Calculated properties

tetragonal Rb₂FeBr₄ [I4/mmm]
functional: HSE
remark: not the ground state
largest spin moment on one atom: 3.719 μB

cubic Cs₂KCuF₆ [Fm3̄m], -2.4% biaxial strain in the (111) plane, other dimensions held
functional: PBEsol+D3(BJ)
largest spin moment on one atom: 1.129 μB

triclinic AgMnInS₃ [P1]
functional: DFT-LDA
largest spin moment on one atom: 3.848 μB

CrSBr [Pmmn]
functional: rVV10+SOC
largest spin moment on one atom: 2.902 μB
largest orbital moment on one atom, in size: 0.012 μB
measured: ordered moment 3.09 μB (for Cr, at 1.8 K, by neutron diffraction, on a powder)

trigonal AcCuSeO₆ [P312], on the lattice of AcCuTeO6
functional: r2SCANh
largest spin moment on one atom: 0.957 μB

tetragonal Sr₂MnSnO₆ [I4/m], +2.4% biaxial strain in the (001) plane, other dimensions held
functional: LDA+U
largest spin moment on one atom: 2.919 μB

La2InFeO6 [R-3], on the lattice of La2GaFeO6
functional: DFT-LDA
largest spin moment on one atom: 4.044 μB

BaSr2NiO4 [C2/c]
functional: optB88-vdW
largest spin moment on one atom: 1.255 μB